First-principles data

Mn$_{2}$IrPd (C2/m, monoclinic) / DFT (PBEsol) / volume: 13 Å^3/atom
SnGeTe4 (P-3m1) / r2SCAN meta-GGA (remark: doubtful) / mean density of states in a window of roughly ±0.2 eV centred on E$_{F}$: 0.715 states/eV per atom
Na$_{2}$Be$_{3}$S$_{4}$ (P$\bar{6}$m2, hexagonal) / PET-OMat-S (machine-learned potential) / stiffness matrix element C44: 6.40 GPa / ν$_{H}$: 0.282
TiV (I4$_{1}$/amd, tetragonal), at the lattice parameters of TiNb / DFT (PBEsol) (remark: doubtful) / mean density of states in a window of roughly ±0.2 eV centred on E$_{F}$: 2.152 states/eV per atom / electron spin polarization in an energy window around E$_{F}$: -14.54 % / max. atomic spin moment m$_{s}$: 0.604 μB
ordered Cd$_{0.2}$Hg$_{0.8}$Te (I$\bar{4}$m2, tetragonal) / DFT (PBE) (remark: without LO-TO splitting) / top zone-centre optical mode: 137 1/cm [observed: Cd0.2Hg0.8Te (alloy, F-43m): highest zone-centre phonon = 154.2 cm⁻¹ (film, 30 K, far-infrared reflectivity)]
BaZrAg$_{2}$Sb$_{4}$ (P4mm, tetragonal) / DFT-LDA / ΔH$_{f}$: -0.5 eV per atom
FeCoB$_{2}$ (P2$_{1}$/m, monoclinic) / PW91 / mean density of states in a window of roughly ±0.2 eV centred on E$_{F}$: 0.684 states/eV per atom / electron spin polarization in an energy window around E$_{F}$: -65.51 % / max. atomic spin moment m$_{s}$: 0.969 μB
ordered Sc$_{0.5}$Al$_{0.5}$N (Pna2$_{1}$, orthorhombic), (100) biaxial strain, ε = -1.5% / DFT (PBEsol) / calculated band gap: 2.3 eV
ordered SiAs$_{0.5}$P$_{0.5}$, sheet, in-plane strain: +2%, biaxial / HSE06@PBE (remark: doubtful) / ionisation energy: 6.0 eV
Au (Fm-3m) / DFT (PBEsol) / bulk modulus B$_{0}$: 173 GPa [observed: bulk modulus = 165 GPa]
CoPtCu (P3m1, trigonal), (0001) biaxial strain, ε = +0.8% / DFT (PBEsol) / perpendicular strain ε$_{⊥}$ along the (0001) normal: -0.619 %
Li$_{4}$NiHg$_{2}$Sn (R3m, rhombohedral) / DFT (PBEsol) / mean density of states in a window of roughly ±0.2 eV centred on E$_{F}$: 0.335 states/eV per atom / arithmetic mean of the Voigt and Reuss shear moduli: 27.43 GPa / Hill-averaged Young's modulus: 72.31 GPa / stiffness matrix element C11: 120.5 GPa / stiffness matrix element C12: 44.43 GPa / stiffness matrix element C13: 35.67 GPa
hexagonal CdTe, relaxed from Cmc2_1 / r2SCAN meta-GGA / ΔH$_{f}$: -0.6 eV per atom [observed: CdTe (F-43m): formation enthalpy = -102 kJ/mol (298 K)]
kesterite-type Cu$_{2}$ZnGeTe$_{4}$, (001) biaxial strain, ε = +0.8% / HSE06 hybrid DFT / calculated band gap: 0.5 eV
ordered Ge$_{0.5}$Si$_{0.5}$O$_{2}$ (P6$_{3}$mc, hexagonal) / LDA+U / electron effective mass m*: 0.62 m_e
CoAu$_{2}$Cu (C2/m, monoclinic) / DFT (PBEsol) / length of lattice vector a: 8.679 Å / b lattice parameter: 2.757 Å / cell parameter along the c axis: 4.927 Å / ρ$_{calc}$: 14.77 g/cm³ / average nearest-neighbor distance: 2.667 Å / angle between the a and c axes of the conventional cell: 99.94 °
ordered WS$_{1.5}$Se$_{0.5}$, sheet, in-plane strain: +1%, biaxial / PET-OMAD-S (machine-learned potential) / E$_{strain}$: 3.116 meV per atom / average in-plane stress σ$_{2D}$ (+ tensile, − compressive): 1.683 N/m
In4Bi3Sb (P-43m) / DFT-LDA / volume: 36 Å^3/atom
Mg5Zn3S7Se (P3m1) / PET-OMat-S (machine-learned potential) / volume: 22 Å^3/atom
Si$_{2}$GeO$_{6}$ (C222, orthorhombic), (010) biaxial strain, ε = -2% / PET-MAD-S 1.6 (machine-learned potential) / E$_{strain}$: 6.313 meV per atom / ⟨σ$_{∥}$⟩ (tension positive): -3.555 GPa
SnPbGeSi$_{3}$N$_{8}$ (Pm, monoclinic), (001) biaxial strain, ε = -1% / DFT (PBE) / volume: 13 Å^3/atom
Ga$_{3}$PBi$_{2}$ (Imm2, orthorhombic) / DFT-LDA / volume: 26 Å^3/atom
CSi$_{2}$ (P3m1, trigonal) / MS2 (remark: doubtful: it includes the strain energy of another functional's geometry) / ΔH$_{f}$: 0.3 eV per atom
ordered Hf$_{0.5}$Zr$_{0.5}$ (P$\bar{6}$m2, hexagonal), (0001) biaxial strain, ε = -1% / r2SCAN meta-GGA / mean density of states in a window of roughly ±0.2 eV centred on E$_{F}$: 0.757 states/eV per atom / average Fermi velocity: 3.640 10⁵ m/s / E$_{strain}$: 2.993 meV per atom / ⟨σ$_{∥}$⟩ (tension positive): -2.018 GPa
HfTaN$_{2}$ (P$\bar{3}$m1, trigonal) / DFT (PBE) / mean density of states in a window of roughly ±0.2 eV centred on E$_{F}$: 0.426 states/eV per atom / average Fermi velocity: 4.787 10⁵ m/s
CoNi$_{3}$GeSi$_{3}$ (Pm, monoclinic), (001) biaxial strain, ε = +1% / DFT (PBEsol) / volume: 12 Å^3/atom
θ-Al2O3 (C2/m), +3.38% shear strain between [001] and [010] / DFT (PBE) (remark: without LO-TO splitting) / top zone-centre optical mode: 804 1/cm [observed: unstrained Al2O3 (corundum, R-3c): highest zone-centre phonon = 751 cm⁻¹ (ceramic, Raman backscattering)]
WO$_{3}$ (Pm$\bar{3}$m, cubic), (001) biaxial strain, ε = -0.75% / PET-OMat-S (machine-learned potential) (remark: without LO-TO splitting) / top zone-centre optical mode: 674 1/cm
Fe$_{3}$Sn (P6$_{3}$/mmc, hexagonal) / revTPSS (remark: doubtful: it includes the strain energy of another functional's geometry) / ΔH$_{f}$: 0.0 eV per atom
ordered Ba$_{0.75}$Sr$_{0.25}$Si$_{2}$ (Cmmm, orthorhombic), ε$_{biax}$ = +1.6% in the (001) plane, all other strains zero / DFT (PBEsol) / calculated band gap: 0.0 eV
TaMoRhCo (Pmmm, orthorhombic), at a pressure of 7.5 GPa / DFT (PBE) / mean density of states in a window of roughly ±0.2 eV centred on E$_{F}$: 0.859 states/eV per atom / average Fermi velocity: 4.842 10⁵ m/s
K$_{2}$N$_{2}$O$_{3}$S$_{3}$ (Pm, monoclinic) / DFT (PBEsol) / ΔH$_{f}$: -0.5 eV per atom